DFT results

Compound  Symmetry  Method  Cell volume per atom [Å³ per atom]  lab value
NaTaTe2  P21/m  r2SCAN+rVV10  24.9  -
BeGe  P213  r2SCAN  13.5  -
sulvanite Cu3NbTe4  P-43m  r2SCAN+rVV10  25.7  -
CaNiBN  P4/nmm  r2SCAN+rVV10  11.6  -
Sc6V7C12  R-3  r2SCAN  10.6  -
SrCa(O2)2  R-3  r2SCAN  14.5  -
CaMg7Si8As16  P1  r2SCAN  23.8  -
Pt3Ge2  Pnma  r2SCAN  17.2  -
Sr7Sc16TeSe32  P-1  HSEsol  26.6  -
cubic CsSnCl3  Pm-3m  r2SCAN+rVV10  33.6  volume 33.35 Å³/atom (diffraction)
Cu16Sb2Si7Se23  P1  r2SCANh  21.2  -
BaSrZnTeO6  R-3  r2SCAN+rVV10  13.5  -
RbYTe2  R-3m  r2SCAN+rVV10  37.0  -
ordered Mg0.5Zn0.5As  C2/m  r2SCAN+rVV10  19.8  -
Pt2SbTe3  P-1  r2SCAN  25.2  -
Pb2GeO6  Pbcn  SCAN  12.3  -